hybrid DFT (HSE06) predicts that Na3CrH6 [R-3, rhombohedral] has a formation energy per atom of -0.2 eV/atom. LDA+U gives CsLi2VO4 [I-42m, tetragonal] (remark: doubtful) a directionally averaged hole effective mass (harmonic mean) of 1.415 m_e. DFT (PBEsol) predicts that LaHgSbO [P4/nmm, tetragonal] (in the unit cell of LaHgAsO) has a lowest zone-centre optic mode frequency (negative when imaginary) of 55.05 1/cm. r2SCAN+D3(BJ) predicts that SrMgZnGa2 [I-4m2] (at 4 GPa) has a volume of 20 Å³/atom. MACE-MPA-0 (machine-learned potential) gives lutetium pyrosilicate [Fd-3m, cubic] (remark: without LO-TO splitting) a highest optical phonon frequency at Γ of 794 1/cm. r2SCAN+D3(BJ) predicts that Mg2CdZn2O5 [Imm2, orthorhombic] has a formation energy per atom of -2.0 eV/atom. DFT (r2SCAN) predicts that Cs2KRbTe2 [P-4m2] has a maximum phonon frequency at Γ (simulation cell) of 91.06 1/cm and an E_mix (ref. CsRbTe and CsKTe, both F-43m) of 0.434 meV per atom. DFT (LDA) predicts that diyttrium carbide electride [R-3m, rhombohedral] (biaxially strained by +0.8% in the (0001) plane) has a volume of 22 Å³/atom. In experiments on unstrained Y2C (R-3m), the volume is 22.71 Å³/atom (diffraction). PET-MAD-S 1.6 (machine-learned potential) gives Ta2VC2Si [I4mm, tetragonal] a G_Hill of 106.8 GPa, an E_Hill of 272.7 GPa, an elastic stiffness c11 of 385.5 GPa, an elastic stiffness c12 of 181.6 GPa, an elastic stiffness c13 of 82.01 GPa and an elastic stiffness c33 of 378.6 GPa. optB86b-vdW predicts that Si5C2Ge3 [Cm] (remark: doubtful: it includes the strain energy of another functional's geometry) has a formation energy per atom of 0.2 eV/atom. vdW-DF3-opt1 gives HfTaCd [P4/nmm, tetragonal] an average DOS within approximately ±0.2 eV of the Fermi level of 0.704 states/eV per atom. PET-OMat-S (machine-learned potential) predicts that Ga2Al2PSb3 [R3m, rhombohedral] has a lowest zone-centre optic mode frequency (negative when imaginary) of 39.27 1/cm. DFT (PBEsol) gives NiCu2Al [P4/mmm, tetragonal] a ρ0λ averaged over transport directions of 7.620 10⁻¹⁶ Ω m², a basal-plane ρλ of 7.435 10⁻¹⁶ Ω m², a bulk resistivity × MFP, c direction of 8.019 10⁻¹⁶ Ω m² and a VRH Poisson's ratio of 0.328. DFT (r2SCAN) gives W2TiSi2C5 [R3m, rhombohedral] (ε_[0001] = +2%, uniaxial) a calculated bandgap of 0.0 eV. r2SCAN0 predicts that GeSiS2Se2 [C2, monoclinic] has a calculated bandgap of 3.8 eV. r2SCAN+D3(BJ)-ATM gives TiNbCu4 [Immm] an average DOS within approximately ±0.4 eV of the Fermi level of 0.441 states/eV per atom.